Q: What does GGA-PBEsol give for Cd5Cu in Cmmm?
A: The volume is 19.0 Å³/atom.

Q: What does WC give for K2AgAuSe2 in P-6m2?
A: The volume is 26.8 Å³/atom.

Q: What does PET-MAD-S 1.6 (machine-learned potential) give for ordered Sn0.5Si6.5Pb in P-42m (+1.2% biaxial strain in the (001) plane)?
A: The volume is 23.5 Å³/atom.

Q: What does GGA-PBEsol give for BaNa2GeSSe3 in Cmc21?
A: The volume is 25.7 Å³/atom.

Q: What does PET-OMat-S (machine-learned potential) give for Co3Ni3GeSi5 in Pmm2 (-1% biaxial strain in the (001) plane)?
A: The volume is 11.6 Å³/atom.

Q: What does HSE give for Ti2TaSn in P42/mmc?
A: The volume is 18.0 Å³/atom.

Task: estimate the HSE result for chalcopyrite MgSiP2 in I-42d (-3% uniaxial strain along [110]).
Answer: volume 20.5 Å³/atom
Experiment gives unstrained MgSiP2 (I-42d) a volume of 20.65 Å³/atom (diffraction).

Q: What does rigid-ion Morse (force field) give for Ca2SnO4 in Pbam (-1.5% biaxial strain in the (010) plane)?
A: The volume is 13.0 Å³/atom.
Experiment gives unstrained Ca2SnO4 (Pbam) a volume of 13.02 Å³/atom (diffraction).

Q: What does r²SCAN+rVV10 give for In8Se3 in R-3m?
A: The volume is 26.1 Å³/atom.

Task: estimate the r²SCAN result for Cs3RbK2BiAs in P3m1.
Answer: volume 48.2 Å³/atom

Task: estimate the GGA-PBEsol result for ordered SrMg0.25Zn0.75 in I41/amd.
Answer: volume 29.5 Å³/atom

Q: What does r²SCAN give for YB6 in Pm-3m (+1% uniaxial strain along [111])?
A: The volume is 9.8 Å³/atom.

Q: What does GGA-PBEsol give for Rh4Zn3P in I4/mmm?
A: The volume is 12.9 Å³/atom.

Task: estimate the r²SCAN result for TiFe3Al2 in P4/mmm (remark: doubtful).
Answer: volume 12.2 Å³/atom

Task: estimate the r²SCAN result for Ba2CdF6 in I4/mmm.
Answer: volume 16.6 Å³/atom

Task: estimate the SevenNet-0 (machine-learned potential) result for TaNb4P5 in R-3m (at 6 GPa) (remark: doubtful: it relaxed to a cell whose proportions differ from the given one's by over 8%).
Answer: volume 15.7 Å³/atom